According to HSE06 hybrid DFT, wurtzite BeTe (P63mc) has a calculated band gap of 2.9 eV. As measured, BeTe (F-43m) has a band gap of 2.8 eV (indirect).

According to HSE06 hybrid DFT, trirutile Ta2VO6 has a calculated band gap of 1.5 eV.

According to r2SCAN meta-GGA, rhombohedral BiScGaO4 (R-3m, #166) has a calculated band gap of 0.0 eV.

According to HSE06 hybrid DFT, rhombohedral Nb2Fe4ZnSn (R-3m, #166) has a calculated band gap of 0.0 eV.

At the HSE06 hybrid DFT level, monoclinic Pt3SnO8 (P2/m, #10) shows a calculated band gap of 1.6 eV.

At the HSE06 hybrid DFT level, monoclinic LiAsP2O7 (C2, #5) shows a calculated band gap of 5.4 eV.

At the r2SCAN meta-GGA level, triclinic Ni4Ge5Te3 (P-1, #2) shows a calculated band gap of 0.0 eV.

According to r²SCAN+U, β-Sr2VO4 has a calculated band gap of 1.1 eV. Experiment gives Sr2VO4 (I4/mmm) a band gap of 0.2 eV (film, optical conductivity).

At the r²SCANh level, cubic BaHg3Ti4O12 (Im-3, #204) shows a calculated band gap of 2.8 eV.

According to DD-r²SCANH with spin-orbit coupling, pyrochlore Y2Ti2O7 (Fd-3m) has a calculated band gap of 5.0 eV.

According to HSE06 hybrid DFT, orthorhombic Mg2ZnN2 (Ibca, #73) has a calculated band gap of 2.1 eV.

According to HSE06 hybrid DFT, GaAlO3 (P63/mmc) has a calculated band gap of 5.1 eV. Experimentally, GaAlO3 (alloy, R-3c) has a band gap of 6.45 eV (film, XPS energy-loss onset).

According to HSE06 hybrid DFT, orthorhombic Bi2(CO3)F4 (Ama2, #40) has a calculated band gap of 5.6 eV.

According to r2SCAN meta-GGA, tetragonal Na4Li8Sn3Sb (I4/mmm, #139) has a calculated band gap of 0.0 eV.

According to HSE06 hybrid DFT, ScAlTeO6 (P312) has a calculated band gap of 5.2 eV.

At the HSE06 hybrid DFT level, triclinic Th4TiGe4MoN14 (P1, #1) shows a calculated band gap of 3.5 eV.